Crystal	Symmetry	System	Theory	Remark	Maximum zone-center phonon frequency (no LO-TO splitting) [cm-1]	measured
hexagonal close-packed tantalum metal	-	-	EAM (force field)	doubtful: it relaxed to a cell whose proportions differ from the given one's by over 8%; without LO-TO splitting	127	-
As3Ga2PSb2	Cm, monoclinic	-	SevenNet-0 (machine-learned potential)	without LO-TO splitting	331	-
Cu6GaSn	Pmm2, orthorhombic	-	PET-OMAD-S (machine-learned potential)	without LO-TO splitting	232	-
NiAg2In	P3m1	-	RPBE	without LO-TO splitting	217	-
BiSbSeTe2	-	sheet, +0.8% uniaxial strain in its plane, at right angles to a shortest lattice vector	PBE	without LO-TO splitting	172	-
AuNa3O	Pm-3m, cubic	-	SCAN	without LO-TO splitting	386	-
Ni2SbW	Fm-3m, cubic	-	PBE	without LO-TO splitting	156	-
LaTh	Pm-3m, cubic	-	r2SCAN	without LO-TO splitting	78	-
CuOSY	Pmm2, orthorhombic	+0.8% biaxial strain in the (001) plane	MACE-MPA-0 (machine-learned potential)	without LO-TO splitting	394	-
AgCl2Cu	R3m, rhombohedral	-	PET-OMAD-S (machine-learned potential)	without LO-TO splitting	270	-
Mo2W	P-3m1, trigonal	+3.6% biaxial strain in the (0001) plane, other dimensions held	PBEsol	without LO-TO splitting	201	-
N6TaV5	P-6m2, hexagonal	-	PET-OMat-S (machine-learned potential)	without LO-TO splitting	660	-
cubic potassium hexachlorostannate(IV)	Fm-3m, cubic	-	PBE	without LO-TO splitting	292	highest zone-centre phonon = 322 cm⁻¹ (powder, Raman spectroscopy)
L10-ordered GaMn	-	-	LDA	without LO-TO splitting	283	-
Ir4Pd4GeSi7	Pm	-	PET-OMat-S (machine-learned potential)	without LO-TO splitting	408	-
AlGe2Sn	Pmm2, orthorhombic	-	MACE-MPA-0 (machine-learned potential)	without LO-TO splitting	206	-
O8SiSnZn4	I-4, tetragonal	-	MACE-MPA-0 (machine-learned potential)	without LO-TO splitting	809	-
AsGa3O12P2	C2, monoclinic	-	PBEsol	without LO-TO splitting	1155	-
fluorite-type SnO2	Fm-3m	-	rigid-ion Morse (force field)	without LO-TO splitting	660	SnO2 (rutile, P42/mnm): highest zone-centre phonon = 779.2 cm⁻¹ (powder, Raman)
RuTi	Pm-3m, cubic	on the lattice of RuAl	PBE	without LO-TO splitting	260	-
AsAuSr	P6_3/mmc, hexagonal	+1.5% biaxial strain in the (10-10) plane	PET-OMat-S (machine-learned potential)	without LO-TO splitting	148	-
SbAs (antimony arsenide)	R3m, rhombohedral	+1.5% shear strain between [11-20] and [0001]	LDA	without LO-TO splitting	178	-
Al3Ga4N8Sc	Pm, monoclinic	-	PET-OMat-S (machine-learned potential)	without LO-TO splitting	751	-
ordered Sc0.5In0.5N	R-3m, rhombohedral	+2% biaxial strain in the (10-10) plane	MACE-MPA-0 (machine-learned potential)	without LO-TO splitting	484	-
In2NP	P-4m2	-	PBE+D3(BJ)	without LO-TO splitting	431	-
ordered Cd0.5Zn0.5S	P3m1, trigonal	-	PBEsol	without LO-TO splitting	325	-
Al3AsGa2N4	R3m, rhombohedral	-	MACE-MPA-0 (machine-learned potential)	without LO-TO splitting	741	-
ordered W0.5Mo0.5Te2	P-6m2, hexagonal	-	rev-vdW-DF2	without LO-TO splitting	283	-
H2KLiS2	P-4m2, tetragonal	at 16 GPa	PBEsol	without LO-TO splitting	2368	-
Ge2IrPd	P2_1, monoclinic	-	PET-OMat-S (machine-learned potential)	without LO-TO splitting	204	-
trigonal selenium	-	-	PBE+D3	doubtful: it relaxed to a cell whose proportions differ from the given one's by over 8%; without LO-TO splitting	208	highest zone-centre phonon = 237 cm⁻¹ (trigonal selenium, single crystal, A1, Raman)
N8NbZr7	C2/m, monoclinic	-	SevenNet-l3i5 (machine-learned potential)	without LO-TO splitting	505	-